* Ti$_{4}$BC$_{3}$ (space group Cm, No. 8): DFT (r2SCAN) mean distance from B to its 2 nearest neighbours 1.741 Å, mean distance from C to its 2 nearest neighbours 2.023 Å
* Y3Zr (space group Pmm2): DFT (r2SCAN) volume 30.2 Å³/atom
* SnPb3Cl4I4 (space group P1): DFT-LDA calculated band gap 2.16 eV
* AgNiCu2 (space group Pmm2): r2SCAN+rVV10 volume 12.5 Å³/atom
* Ba$_{2}$ScAuO$_{4}$ (space group P4/mmm, No. 123), constrained to the Ba$_{2}$ScAgO$_{4}$ lattice: DFT (PBEsol) lowest optical phonon at the zone centre (negative if imaginary) 67.37 cm⁻¹, mean electronic relative permittivity 4.943, long-wavelength refractive index (mean over directions) 2.223, birefringence (extraordinary less ordinary index) 0.154
* LuScHfC$_{2}$ (space group Imm2, No. 44): DFT-LDA (remark: doubtful: it includes the strain energy of another functional's geometry) energy of mixing from Sc2HfC2 and Lu2HfC2 in the Immm structure 9.988 meV/atom
* NbW$_{3}$ (space group P4/mmm, No. 123): SOGGA calculated band gap 0.00 eV
* Mn$_{3}$FeRh$_{2}$ (space group P4/mmm, No. 123): DFT (PBEsol) (remark: without LO-TO splitting) highest zone-center phonon frequency 288 cm-1
* AlAs, uniaxially strained by +1.5% along [110]: optB88-vdW calculated band gap 1.47 eV; vs experimental value: unstrained AlAs (F-43m): band gap 2.16 eV (approximate)
* Al$_{3}$GaN$_{2}$P$_{2}$ (space group Cmm2, No. 35): DFT (PBEsol) formation energy -0.62 eV/atom
* TiS$_{3}$ (space group Cmcm, No. 63): rev-vdW-DF2 (remark: doubtful: it includes the strain energy of another functional's geometry) formation energy -1.17 eV/atom
* Ge2BiGaSe5 (space group Cm): DFT (r2SCAN) hole mass (harmonic mean over directions) 0.495 m_e
* BSi$_{2}$As (space group I-42d, No. 122), +1.5% equibiaxial strain in (001), other strain components zero: SOGGA lowest optical phonon at the zone centre (negative if imaginary) 141.0 cm⁻¹
* MgGeO3 (space group C2/m): rigid-ion Morse (force field) (remark: without LO-TO splitting) highest zone-center phonon frequency 886 cm-1; vs experimental value: MgGeO3 (R-3): highest zone-centre phonon 722 cm⁻¹ (powder, Raman and infrared spectroscopy)
* YNiC$_{2}$ (space group Amm2, No. 38): DFT (PBEsol) lowest optical phonon at the zone centre (negative if imaginary) 200.1 cm⁻¹
* Mg$_{3}$Cd$_{2}$O$_{5}$ (space group I4/mmm, No. 139): DFT (PBEsol) formation energy -2.04 eV/atom
* AlGa2InN6Sc2 (space group Pm): SOGGA energy of mixing from Sc2InGa3N6 and Sc2InAl3N6 in the Pm structure 7.877 meV/atom
* NbPt4 (space group I4/m): hybrid DFT (HSE06) density of states within about 0.2 eV of the Fermi level 0.714 states/eV per atom, shear modulus (Hill average) 91.74 GPa, Young's modulus (Hill average) 247.5 GPa, elastic constant C11 380.7 GPa, elastic constant C12 205.7 GPa, elastic constant C13 226.6 GPa
* Pd$_{5}$Ag (space group P4/mmm, No. 123): HISS calculated band gap 0.00 eV
* Ag3BiTe4 (space group C2/m): HISS volume 28.0 Å³/atom
* Sc$_{4}$SiO$_{8}$ (space group C2/m, No. 12): DFT (r2SCAN) (remark: without LO-TO splitting) highest zone-center phonon frequency 927 cm-1
* BaZnGa2Si (space group I-4m2): DFT (r2SCAN) calculated band gap 0.00 eV
* PtTa$_{2}$S$_{4}$Se$_{2}$ (space group C2/m, No. 12): HISS calculated band gap 0.00 eV
* Rh$_{2}$Cu$_{3}$ (space group R-3m, No. 166), +1.5% equibiaxial strain in (0001), other strain components zero: DFT (PBEsol) calculated band gap 0.00 eV
* Na$_{2}$AgAuF$_{4}$ (space group Pm, No. 6): DFT (PBEsol) mean distance from Ag to its 8 nearest neighbours 2.670 Å, mean distance from Au to its 8 nearest neighbours 2.694 Å
* Cd$_{4}$SnS$_{5}$ (space group I4/mmm, No. 139): DFT (PBEsol) density of states within about 0.2 eV of the Fermi level 0.128 states/eV per atom
* Mn$_{2}$AlGe (space group I4mm, No. 107): hybrid DFT (HSE06) (remark: doubtful: the cells may be in different spin or electronic states, so their differences needn't come from the stated change) volume 13.1 Å³/atom
* Ag$_{3}$In$_{3}$Te$_{5}$Se (space group Cm, No. 8): DFT (PBEsol) volume 25.3 Å³/atom
* RbFeSe$_{2}$ (space group C2/c, No. 15), +0.8% equibiaxial strain in (010): hybrid DFT (HSE06) volume 32.0 Å³/atom
* RbAuICl (space group Cm, No. 8), constrained to the KAuICl lattice: evGW@r2SCAN calculated band gap 6.59 eV
* Ti$_{3}$TaAl$_{4}$ (space group C2/m, No. 12): r2SCAN+SOC density of states within about 0.2 eV of the Fermi level 0.649 states/eV per atom
* Zn5S3SeTe (space group R3m), +3% biaxial strain in the (10-10) plane, other dimensions held: DFT (r2SCAN) energy relative to the unstrained cell 18.52 meV/atom, mean in-plane stress, positive in tension 4.225 GPa